{"formula": "B2 MnNi", "sg": "Pm3̄m", "case": "[001] axis strained uniaxially by +4.5%", "xc": "DFT-r2SCAN", "volume [Å³/atom]": 12.4, "experimental value": "unstrained MnNi (Pm-3m): volume 13.23 Å³/atom (diffraction)"}
{"formula": "SnCuHf", "sg": "F4̄3m", "xc": "vdW-DF3-opt1", "volume [Å³/atom]": 19.2}
{"formula": "disodium cyanamide", "sg": "C2/m", "xc": "DFT-r2SCAN", "formation energy [eV/atom]": -0.60}
{"formula": "PtRhWV", "sg": "Pmmm", "xc": "DFT-HSE06", "lowest optical phonon at the zone centre (negative if imaginary) [cm⁻¹]": 113.8}
{"formula": "A15 SnV₃", "case": "+1% biaxial strain parallel to (001), zero out-of-plane strain", "xc": "DFT-PBEsol", "computed band gap [eV]": 0.00, "experimental value": "unstrained SnV3 (Pm-3n): band gap 0 eV (a metal, no gap)"}
{"formula": "Al₄CuPtSc₂", "sg": "Amm2", "xc": "optB86b-vdW", "density of states within about 0.2 eV of the Fermi level [states/eV per atom]": 0.311}
{"formula": "InCuSr₂O₃S", "sg": "P4/nmm", "case": "+1.6% isotropic strain within the (001) plane", "xc": "DFT-HSE06", "remark": "without LO-TO splitting", "highest zone-center phonon [cm-1]": 625}
{"formula": "Co2Al3", "sg": "P-3m1", "xc": "EAM (force field)", "lowest optical phonon at the zone centre (negative if imaginary) [cm⁻¹]": 104.2}
{"formula": "Al₄PbSb₄S", "sg": "R3m", "xc": "DFT-PBEsol", "hole mass (harmonic mean over directions) [m_e]": 0.233}
{"formula": "CsRbCa2Bi2", "sg": "P4mm", "xc": "WC", "remark": "doubtful", "hole mass (harmonic mean over directions) [m_e]": 2.412}
{"formula": "Hf₆C₂O", "sg": "P3̄1m", "xc": "DFT-PBEsol", "density of states within about 0.4 eV of the Fermi level [states/eV per atom]": 0.716, "shear modulus (Hill average) [GPa]": 89.14, "Young's modulus (Hill average) [GPa]": 228.6, "elastic constant C11 [GPa]": 307.5, "elastic constant C12 [GPa]": 108.6, "elastic constant C13 [GPa]": 111.9}
{"formula": "TaW3CN3", "sg": "Pmm2", "xc": "DFT-r2SCAN", "density [g/cm³]": 15.74, "mean distance to the nearest neighbour [Å]": 2.192, "lattice constant a [Å]": 2.852, "lattice constant b [Å]": 2.900, "lattice constant c [Å]": 10.03, "mean distance from the Ta site to its 6 nearest neighbours [Å]": 2.204}